Simulation summary

r2SCAN run on CrPdAs [P-62m] finished: net moment = 1.1 μB/atom
r2SCAN run on BaSrCu4V4O16 [I-42d] finished: net moment = 0.0 μB/atom
r²SCAN+U run on FeInVF6 [C2] finished: net moment = 0.0 μB/atom
r²SCAN+U run on Ba2CoGe2O7 [P-42_1m] finished: net moment = 0.0 μB/atom; vs observed: saturation moment per atom 0.275 μB (in a saturating field, in the basal plane, 4 K, magnetization)